Simulation summary

r2SCAN meta-GGA run on B₄Mo₂NbV in Amm2 finished: modulus of elasticity in shear = 211 GPa, Young's modulus of elasticity = 513 GPa
r2SCAN+rVV10 run on LaNi4Pt in Cmmm finished: B0 = 164 GPa
r2SCAN+rVV10 run on antiperovskite CSc₃Sn finished: modulus of elasticity in shear = 90 GPa, Young's modulus of elasticity = 213 GPa
r2SCAN meta-GGA run on InScTe₂ in R-3m, (10-14) surface plane finished: surface energy γ = 0.27 J m-2
HSE06+D3 run on Ge₄Se₉ in Pca2₁ finished: V/N = 27.4 Å³/atom; vs expt.: volume 28.94 Å³/atom (291 K, diffraction)
HSE06 with spin-orbit coupling where it matters, averaged at 300 K, over all directions run on stannite Cu2CdSiTe4 in I-42m finished: avg. mh* at the HSE06 level = 0.43 m₀
r2SCAN meta-GGA run on CoGe₃Zr in Cmmm (remark: with most of the surface rearranged) finished: Wulff-shape surface energy Σγ_hkl A_hkl/ΣA_hkl = 1.188 J m-2, Wulff area ratio A_{hkl}/A_total for the dominant form = 60 %, ECS flatness = 1.03, particle elongation (Gibbs–Wulff construction) = 1.06, particle sphericity from the Wulff construction = 0.93, energy of formation of a 5 nm nanocrystal = -0.203 eV atom⁻¹
r2SCAN meta-GGA run on Au₃RhZr₂ in P4/mmm finished: formation energy per atom = -0.51 eV atom⁻¹
r2SCAN meta-GGA run on Ca₃InO in Pm-3m, (1 0 0) surface plane (remark: on the Ca2O side of (100), N next to Ca, H to Ca and O) finished: ΔE‡_diss(NH₃*, r²SCAN) = 0.60 eV, r2SCAN transition-state energy for NH₃ dissociation = -0.018 eV
r2SCAN+U run on FeGa₂O₁₂P₃ in C2, neutral vacancy on the oxygen sublattice finished: change in total cell magnetization due to one vacancy = 0.00 Bohr magnetons
r2SCAN meta-GGA run on Nd₂O₂S (neodymium oxysulphide) in P-3m1 finished: modulus of elasticity in shear = 60 GPa, Young's modulus of elasticity = 154 GPa
r2SCAN meta-GGA run on Y3AlN in Pm-3m, interstitial C finished: C binding energy (one added atom) = -0.31 eV, lattice volume expansion due to a single carbon interstitial = 4.5 Å³, change in total magnetic moment of the cell on adding one C atom = 0.00 Bohr magnetons